- BiO9Ta3 in P21/m: r²SCAN+rVV10 bulk modulus 136 GPa
- MgScAlO4 in R3m: DFT-HSE06 electronic permittivity 3.25, lowest optical vibration at Γ 149 cm⁻¹, highest vibration at Γ, with the longitudinal shift 819 cm⁻¹
- S2TeY2 in Pnma: DFT-HSE06 energy of formation -2.05 eV per atom
- MgAl2O4 spinel in Fd-3m: PBE0 net moment 0.00 μB per atom
- As3BiTe6 in R3m, gap: HSE06, wavelength: 193, thickness: 500: r²SCAN with independent particles and HSE06's gap spread of the onset of absorption between polarisations 0.01 eV, absorption coefficient at 193 nm 93.72 per μm, limiting solar efficiency of a film 500 nm thick 10.2 %, electronic permittivity by independent particles 61.69
- Bi2HZr in R3m: optB86b-vdW net moment 0.00 μB per atom
- (10-11) Cl6Mn2Pb surface in P-31m: r²SCAN+U+rVV10 surface energy 0.31 J/m²
- Bi2OS2 in C2/m: r²SCAN+rVV10 net moment 0.00 μB per atom
- Ni3Si4 in R-3m: linear response in r²SCAN electron-phonon coupling λ 0.45
- BaBrNSr in R3m: DFT-HSE06 net moment 0.00 μB per atom
- GaAlSb2 in R3m: G0W0@r²SCAN calculated excess of the least direct gap over the band gap by G0W0, before the exciton 0.00 eV
- BaO4U in Pbcm: DFT-HSE06 calculated band gap 4.04 eV
- Ag2GeHgTe4 in I-4: DFT-HSE06 calculated least direct gap 0.57 eV, calculated band gap with spin-orbit coupling 0.30 eV, density 6.40 g/cm³, energy above competing phases -14 meV/atom
- Er3Pr2Se6 in C2/m: r²SCAN+rVV10 density 7.18 g/cm³, energy above competing phases 1 meV/atom, states at Fermi level 0.39 per eV per atom
- BaMg5As4 in P-3m1: Boltzmann equation in r²SCAN+rVV10 share of the lattice thermal conductivity that is tunnelling between modes at 300 K by the Boltzmann equation in r2SCAN 10.99 %, ratio of the lattice thermal conductivity in r2SCAN with dispersion forces at 300 K in the best direction to that in the worst 1.04, lattice thermal conductivity in r2SCAN with dispersion forces at 300 K in the worst direction 1.67 W/(m K), mean width of the phonons, as a share of their frequency, in r2SCAN with dispersion forces at 300 K 3.3 %, mean lattice thermal conductivity at 300 K by the Boltzmann equation in r2SCAN 1.71 W/(m K)
- Ga2Mg2Se3Te2 in P-3m1, carriers: holes: PBEsol, with HSE06's band energies acoustic phonons' share of the holes' resistance, to the nearest 5% 0.00 %, holes' density-of-states mass on HSE06's bands 0.56 mₑ
- AuSeY2 in R-3m: DFT-r2SCAN volume 25.1 Å³ per atom
- BiHg2I2 in P21/c: r²SCAN+rVV10 calculated least direct gap 1.80 eV
- Fe4CoSiB2 in I4/mcm: DFT-r2SCAN net moment 1.26 μB per atom [experiment: Fe4CoSiB2 (alloy, tetragonal Cr5B3 type, I4/mcm): saturation moment per atom 0.905 μB (5 K, SQUID magnetometry)]
- RuAl2 in I4/mmm: DFT-r2SCAN highest vibration at Γ, without the longitudinal shift 457 cm⁻¹
- Cd3O7Zr2 in Cmc21: an optimally tuned hybrid with spin-orbit coupling calculated band gap 3.99 eV
- BiO4Zr in P-1: G0W0 with spin-orbit coupling calculated band gap 2.32 eV
- InS3Sb in Pnma: a photodiode's simulation (drift-diffusion, with HSE06's gap and AMSET on r²SCAN's bands) photodiode bandwidth 2.00 GHz, bandwidth-efficiency product 2.00 GHz, saturation current density 274.0 A/cm², quantum efficiency at 355 nm 100 %
- O6RuSbTi in P312: DFT-HSE06 calculated least direct gap 1.83 eV
- CaCu2Al3 in P6/mmm: DFT-PBEsol resistivity at 300 K of a square wire 8 nm wide 18.9 μΩ cm
- monoclinic UFeGe in P21/m: DFT-r2SCAN energy of formation -0.31 eV per atom
- O9Pt4V2 in C2/c: r²SCAN+U density 9.22 g/cm³, energy above competing phases 192 meV/atom
- Cu4InMg in F-43m: DFT-r2SCAN energy of formation -0.12 eV per atom
- phe-BeN4P2: DD-RSH-CAM calculated band gap 6.68 eV
- zircon ErO4V: r²SCAN+U volume 12.9 Å³ per atom [experiment: volume 13.17 Å³/atom (diffraction)]
- CSc in Pnma: DFT-r2SCAN density 3.81 g/cm³, energy above competing phases 8 meV/atom, cohesive energy 6.41 eV/atom, states at Fermi level 0.27 per eV per atom [experiment: CSc (hexagonal): density 3.577 g/cm³ (X-ray)]
- MnO4Pd in P21/c: DFT-r2SCAN lowest optical vibration at Γ 177 cm⁻¹